DFT results

formula & space group & system & experiment & method & remark & result \\
\hline
Ag6Au2V & C2/m, No. 12 & - & - & DFT (PBEsol) & not the ground state & formation energy 0.06 eV per atom \\
NiPtFeMn & Imm2, No. 44 & - & - & r2SCAN meta-GGA & doubtful: it relaxed to a cell whose proportions differ from the given one's by over 8% & theoretical band gap 0.00 eV \\
μ-phase Ni6Ta7 & - & - & - & EAM (force field) & - & volume 14.2 Å³ per atom \\
Pd2Ni13 & P-1 & on the lattice of Pd2Cu13 & - & r2SCAN meta-GGA & - & density of states within about 0.4 eV of the Fermi level 1.196 states/eV per atom; spin polarisation near the Fermi level -76.21 %; largest spin moment on one atom 0.883 μB \\
Fe2Na2OSe2 & I4/mmm, No. 139 & +−+− spin arrangement & Fe2Na2OSe2 (I4/mmm): ordered moment 3 μB (powder, for Fe, 57Fe Mössbauer hyperfine field extrapolated to 0 K) & r2SCAN meta-GGA & - & density of states within about 0.4 eV of the Fermi level 0.299 states/eV per atom; largest spin moment on one atom 3.504 μB; energy relative to the parallel start -7.210 meV per Fe atom \\
Cu2LiF6 & P321, No. 150 & - & - & DFT (PBEsol) & - & magnetic moment 0.10 μB per atom \\
Cd4Pd2CaSrSi2 & C2, No. 5 & - & - & r²SCAN+SOC & doubtful: it includes the strain energy of another functional's geometry & formation energy -0.40 eV per atom \\
CdHgZnSe3 & P3m1 & - & - & MACE-MPA-0 (machine-learned potential) & without LO-TO splitting & highest zone-center phonon 201 cm⁻¹ \\